Simulation summary

MgGeCSe (R3m); MACE-MPA-0 (machine-learned potential); volume: 20.3 Å³ per atom
Cr₅Te₈ (C2/m, no. 12), -1% biaxial strain in the (001) plane; LDA; volume: 21.9 Å³ per atom
RuMo (P-6m2, no. 187), -2.4% biaxial strain in the (0001) plane; GGA-PBEsol; volume: 13.8 Å³ per atom
NiAs-type platinum monobismuthide; GGA-PBE; volume: 23.7 Å³ per atom [observed: volume = 22.13 Å³/atom (diffraction)]
SnSi₃Ge₄ (Amm2, no. 38), -3% biaxial strain in the (001) plane; CHGNet 0.3.0 (machine-learned potential); volume: 23.5 Å³ per atom
Mn₂ZnSe₄ (Fd-3m, no. 227); GGA-PBEsol; volume: 20.4 Å³ per atom
Ta4WC5 (I4/m); GGA-PBE; volume: 11.1 Å³ per atom
distrontium cuprate (Immm, no. 71), +1% biaxial strain in the (001) plane; GGA-PBEsol; volume: 14.5 Å³ per atom [observed: unstrained Sr2CuO3 (Immm): volume = 14.54 Å³/atom (diffraction)]